Simulation summary

| formula | symmetry | system | method | remark | E<sub>f</sub> [eV atom⁻¹] | lab value |
|---|---|---|---|---|---|---|
| C15 HfCo<sub>2</sub> | - | - | r2SCAN | - | -0.28 | formation enthalpy = -0.4084 eV/atom (298 K, direct synthesis calorimetry) |
| ThSi | Pnma | - | RPBE | - | -0.69 | formation enthalpy = -126 kJ/mol, or -0.653 eV/atom (298 K) |
| Sc<sub>5</sub>Ge<sub>3</sub> | P6<sub>3</sub>/mcm, No. 193 | - | HSE06+D3 | - | -1.01 | - |
| URu2Si2 | I4/mmm | - | PBE | - | -0.67 | - |
| mercury(I) sulfate (Hg<sub>2</sub>SO<sub>4</sub>) | P2/c, No. 13 | - | LAK | - | -1.04 | formation enthalpy = -741.7 kJ/mol (298 K) |
| rock-salt barium sulfide | - | r2SCAN+rVV10 optimized structure | RPA | - | -2.44 | formation enthalpy = -460 kJ/mol (298 K) |
| perovskite barium stannate | - | - | r2SCANh | - | -2.46 | - |
| tellurium tetrachloride (TeCl<sub>4</sub>) | C2/c, No. 15 | - | PBEsol | - | -0.67 | formation enthalpy = -77.4 kcal/mol (298 K) |
| gamma-titanium aluminide | P4/mmm, No. 123 | - | r2SCAN+D3 | - | -0.45 | formation enthalpy = -72.7 kJ/mol |
| PbCl2-type thorium disulfide | Pnma, No. 62 | - | BLYP | - | -2.06 | formation enthalpy = -626.3 kJ/mol (298 K) |
| wurtzite ZnO | P63mc | - | r2SCAN0 | - | -1.71 | formation enthalpy = -83.7 kcal/mol (zincite, 298 K) |
| 3R-ZrCl2 | R3m | - | revTPSS | it relaxed far from the starting structure | -1.76 | ZrCl2 (phase not stated): formation enthalpy = -502 kJ/mol (298.15 K) |
| BeSO4 | I-4 | - | B3LYP | - | -1.95 | formation enthalpy = -288.05 kcal/mol (α, 298 K) |
| CsDyZnTe<sub>3</sub> | Cmcm, No. 63 | - | PBE | - | -1.11 | - |
| B2 RhGa | - | - | BEEF-vdW | - | -0.66 | formation enthalpy = -146.4 kJ/mol (powder, high-temperature direct synthesis calorimetry) |
| orthorhombic lanthanum scandate | Pnma, No. 62 | - | r2SCAN+rVV10 | - | -3.90 | - |
| CoGa<sub>3</sub> | P4<sub>2</sub>/mnm, No. 136 | - | vdW-DF2 | - | -0.09 | formation enthalpy = -118 kJ/mol (give or take 0.023, by high-temperature direct synthesis calorimetry) |
| cubic Laves phase ScIr<sub>2</sub> | - | - | SCAN | - | -0.92 | formation enthalpy = -198.9 kJ/mol (powder, direct synthesis calorimetry) |
| europium diselenide (EuSe<sub>2</sub>) | I4/mcm, No. 140 | - | vdW-DF3-opt2 | - | -1.43 | - |
| LiGdF4 | I41/a | - | BEEF-vdW | - | -3.86 | - |
| B1 lead telluride | - | - | revPBE | - | -0.42 | formation enthalpy = -70.6 kJ/mol (at 298 K) |
| CrCl2 | Pnnm | - | PBEsol | - | -0.93 | formation enthalpy = -395.4 kJ/mol (orthorhombic, 298 K) |
| Nd<sub>4</sub>InSbS<sub>9</sub> | P4<sub>3</sub>2<sub>1</sub>2, No. 96 | - | r2SCANh | - | -1.84 | - |
| fluorite europium(II) fluoride | - | - | revPBE | - | -3.64 | formation enthalpy = -1188 kJ/mol |